Calculated properties

At the DFT-PBEsol level, fct PtFe shows a ΔHf of -0.20 eV atom⁻¹. Experimentally, it has a formation enthalpy of -45.9 kJ/mol (give or take 0.02).
According to DFT (LDA), the (100) surface of Zn5S3Se2 (space group C2) (17.3 Å film) (remark: doubtful: it includes the strain energy of another functional's geometry) has an E_surf of 1.05 J m⁻².
At the DFT-PBEsol level, a neutral vacancy on the germanium sublattice (V_Ge) (8-fold site) in HfGe2 (space group Cmcm, No. 63) (30 atoms per supercell) shows a mean outward displacement of first-shell atoms from the defect site of -0.066 Å and a largest host-atom relaxation distance of 0.194 Å.
At the DFT-r2SCAN level, the (0001) surface of C40 VSi2 (space group P6422) (12.6 Å film) shows a total magnetic moment per atom of 0.22 μ_B/atom.